Calculated properties

Within BLYP, Rb2CuCl4 (Cmce, #64) is found to have an average volume per atom of 33 Å³/atom. Experimentally, it has a volume of 28.70 Å³/atom (diffraction). Within LC-ωPBE, crednerite (CuMnO2) (structure from r2SCAN with a Hubbard U correction) is found to have a theoretical smallest valence-to-conduction band separation at the same k-point of 7.58 eV. Within vdW-DF2, C15 ZrZn2 (Fd-3m) is found to have a cell parameter a of 7.580 Å. Experimentally, ZrZn2 (Fd-3m) has a = 7.393 Å. Within vdW-DF3-opt2, chalcopyrite CdSnAs2 is found to have a single-crystal elastic constant C33 of 68.6 GPa, a single-crystal elastic constant C44 of 31.1 GPa and a single-crystal elastic constant C66 of 30.6 GPa. Within PBE, hexagonal Mn5Si3 (P63/mcm) is found to have a total magnetic moment per atom of 0.2 μ_B/atom. Within r2SCANh, MoI2 (Cmce) is found to have a cell parameter a of 16.682 Å, a b-axis length of 12.780 Å and a unit-cell edge length c of 12.774 Å. Experiment gives it a = 15.803, b = 12.562, c = 12.562 Å (diffraction, on the paper's own axes). CePO4 (P21/c, #14) was studied in AM05, where its cell parameter a equals 6.432 Å, its b-axis length equals 7.022 Å, its unit-cell edge length c equals 8.184 Å and its angle β between lattice vectors a and c equals 125.98 degrees. In the lab, it shows b = 7.025 Å (powder X-ray diffraction, on the paper's own axes). cubic Laves phase TmPt2 was studied in vdW-DF2, where its average volume per atom equals 20 Å³/atom. Measurements on it find a volume of 17.97 Å³/atom (diffraction). RbBiGeS4 (P21/c, #14) was studied in PBE+D3, where its cell parameter a equals 6.553 Å, its b-axis length equals 6.739 Å, its unit-cell edge length c equals 17.880 Å and its angle β between lattice vectors a and c equals 108.58 degrees. Within r2SCAN0, cotunnite-type SnCl2 is found to have a theoretical smallest valence-to-conduction band separation at the same k-point of 5.00 eV. Experimentally, SnCl2 (Pnma) has a band gap of 3.9 eV. Nb2C (Pnma, #62) was studied in r2SCAN+rVV10, where its average volume per atom equals 14 Å³/atom. Within optB88-vdW, MnV2O4 (Fd-3m, #227) is found to have a compression modulus of 176 GPa. Within LDA, Eu3S4 (I-43d, #220) is found to have a heat of formation of -2.1 eV atom⁻¹. Within PBE0, half-Heusler MnIrSn (remark: in its own antiferromagnetic order) is found to have a total magnetic moment per atom of 0.0 μ_B/atom. MgFe2O4 (Imma, #74) was studied in r2SCAN, where its average volume per atom equals 10 Å³/atom. Experimentally, MgFe2O4 (P4122) has a volume of 9.98 Å³/atom (diffraction). Within revPBE+D3, PbVO2(SeO3)F (Pbca) is found to have an average volume per atom of 15 Å³/atom. In the lab, PbVO2(SeO3)F (Pbca) shows a volume of 14.46 Å³/atom (293 K, diffraction). Within HISS, ZnIn2Te4 (I-4) (on the r2SCAN+rVV10 structure) is found to have a theoretical band gap Eg of 2.0 eV. When it is measured, the band gap is 1.4 eV (roughly, a direct gap, at an unstated temperature, by optical absorption). Within HSEsol, Cd4P2I3 (Pbca, #61) is found to have a heat of formation of -0.4 eV atom⁻¹. Within BLYP, L12 ScPt3 is found to have a cell parameter a of 4.079 Å. In experiments on it, a = 3.958 Å (ordered Cu3Au type). Within PBE, tetragonal CdP2 (remark: of the electrons alone, at long wavelengths) is found to have an index of refraction (n) of 3.15 and an optical anisotropy Δn of 0.0985. Measurements on it find a refractive index of 3.281 (single crystal, at 632.8 nm, along c, 293 K). Within PBE, BeSO4 (I-4, #82) is found to have a cell parameter a of 4.606 Å and a unit-cell edge length c of 6.976 Å. As measured, it has a = 4.493, c = 6.894 Å (tetragonal). Within RPBE, Na2MnGe2Se6 (I4/mcm, #140) is found to have a cell parameter a of 8.232 Å and a unit-cell edge length c of 19.538 Å. In experiments on it, a = 7.772, c = 19.077 Å (153 K, diffraction). Pb2NbO2(SeO3)2Cl (P21, #4) was studied in HSE06, where its heat of formation equals -1.4 eV atom⁻¹. Ruddlesden-Popper Sr2TiO4 (I4/mmm) was studied in r2SCANh (remark: of the electrons alone, at long wavelengths), where its index of refraction (n) equals 2.07 and its optical anisotropy Δn equals 0.0381. Within r2SCAN+D3, GdAl2 (Fd-3m, #227) is found to have a compression modulus of 85 GPa. Measurements on it find a bulk modulus of 78 GPa. Mg2GeSe4 (Pnma) was studied in PBE+D3, where its average volume per atom equals 23 Å³/atom. Within BEEF-vdW, CdI2-type CoBr2 is found to have a heat of formation of -0.4 eV atom⁻¹. In experiments on CoBr2 (P-3m1), the formation enthalpy is -55.5 kcal/mol (298 K). CoB (Pnma, #62) was studied in vdW-DF2, where its Co spin moment equals 0.00 μ_B. Within PBE, half-Heusler LuPtBi is found to have a heat of formation of -1.0 eV atom⁻¹. Within PBEsol, Cs2MgSn3Se8 (P212121, #19) is found to have an average volume per atom of 33 Å³/atom. In experiments on it, the volume is 33.29 Å³/atom (293 K, diffraction). TiCoSn (F-43m, #216) was studied in PET-OMat (a learned potential that was trained on PBE), at its own relaxed structure and not DFT's, where its average volume per atom equals 18 Å³/atom. As measured, it has a volume of 17.97 Å³/atom (diffraction). Within PBE0, alpha-KNO3 (Pnma, #62) is found to have a static εr of 5. In the lab, KNO3 (Pnma) shows a static permittivity of 5 (293 K).